Calculated properties

* rhombohedral BiSbTe3 (R3m, #160), freestanding sheet, 1L: HSE06@PBE (remark: doubtful) ionization potential 5.28 eV
* CaIrO3 (Cmcm): LAK cell volume per atom 11.7 A^3/atom; vs observed: volume 11.31 Å³/atom (205 K, diffraction)
* wurtzite MgO(11-20) surface, d_slab = 5.0 Å: HSE06+D3(BJ) CBM depth below vacuum 2.24 eV; vs observed: MgO (Fm-3m): electron affinity 1 eV
* monoclinic ZrMoSe2Te2 (Cm, #8), freestanding sheet, 1L: PBE+D3(BJ) electron work function 4.77 eV
* CuPt-ordered Al0.5Ga0.5As(11-20) surface, d_slab = 6.1 Å: WC CBM depth below vacuum 4.83 eV
* trigonal ordered Cd0.5Zn0.5S(11-20) surface (P3m1, #156), d_slab = 9.8 Å: Stillinger-Weber (force field) specific surface energy 1.00 J/m2
* CsCl-type RhIn(110) surface (Pm-3m, #221), d_slab = 11.3 Å: WC (remark: doubtful: it includes the strain energy of another functional's geometry) specific surface energy 1.23 J/m2
* trigonal hafnium niobium aluminum carbide Hf3Nb3Al2C4 (P-3m1, #164), N substitutional on C (next to 6 Nb), 1 in every 12 substituted: WC DOS near E_F (about ±0.4 eV) 0.324 states/eV per atom
* L12 VPt3(111) surface, d_slab = 4.5 Å: CHGNet 0.3.0 (machine-learned potential) specific surface energy 0.88 J/m2
* tetragonal zirconium nitride ZrN (I4/mmm, #139), C substitutional on N, 25% C doping, -0.75% biaxial strain in the (001) plane: PBE length of lattice vector a 3.224 Å, lattice parameter c 4.657 Å, ⟨d_NN⟩ (dopant site, 6-fold coordination) 2.282 Å, relative change in volume per atom 1.069 %
* dhcp K(10-10) surface, d_slab = 4.1 Å: PBEsol (remark: doubtful: it includes the strain energy of another functional's geometry) specific surface energy 0.12 J/m2; vs observed: K (bcc, Im-3m): mean surface energy 0.149 J/m²
* Ta3Nb5 (Pmmm): LDA DOS near E_F (about ±0.4 eV) 1.344 states/eV per atom
* L12 ScIn3(111) surface, d_slab = 10.3 Å: LDA (remark: doubtful: it includes the strain energy of another functional's geometry) specific surface energy 0.83 J/m2
* hexagonal Re3Ni intermetallic (P6_3/mmc, #194), (0001) facet, d_slab = 4.4 Å: PBE mean NN distance 2.541 Å, separation of the film's two opposite outermost atomic planes 2.092 Å, separation of the closest pair of atoms 2.524 Å
* cubic ordered Sc0.25Al0.75N (Pm-3m, #221): MACE-MPA-0 (machine-learned potential) compression modulus 222 GPa
* wurtzite CdS (P63mc), (10-10) surface, 7.3 Å film: PBE specific surface energy 0.31 J/m2
* tetragonal Ti2PtAu intermetallic (P4/mmm, #123), neutral H interstitial defect, relative to the pure elements, supercell of 32 atoms: LDA (remark: doubtful: it includes the strain energy of another functional's geometry) energy of formation -0.54 eV
* rhombohedral CdZnSeTe(11-20) surface (R3m, #160), d_slab = 4.3 Å: r²SCAN ionization potential 5.81 eV
* SnGe (P63/mmc), (10-10) surface, 13.3 Å film: PET-MAD-S 1.6 (machine-learned potential) specific surface energy 0.43 J/m2
* tetragonal CoNiAl2 intermetallic (P4/mmm, #123), (110) facet, d_slab = 4.1 Å: LDA DOS near E_F (about ±0.2 eV) 0.797 states/eV per atom, largest local magnetic moment (spin contribution) 0.000 μB
* C54 TiSi2 (Fddd), (010) surface, 6.1 Å film: PBEsol electron work function 4.74 eV; vs observed: TiSi2 (Fddd): work function 3.95 eV
* rhombohedral lead tin chloride PbSnCl4 (R-3m, #166): PBEsol cell volume per atom 26.9 A^3/atom
* monoclinic SnGeSiN4 (Pm, #6), Al substitutional on Sn (site 1 of 2), 1 in every 4 substituted: PBE (remark: doubtful) net spin magnetization integrated over the cell 0.174 μB, largest local magnetic moment (spin contribution) 0.105 μB
* tetragonal Fe2CoNi intermetallic (P4/mmm, #123): LDA (remark: without LO-TO splitting) highest-frequency Γ mode without LO–TO splitting 260 1/cm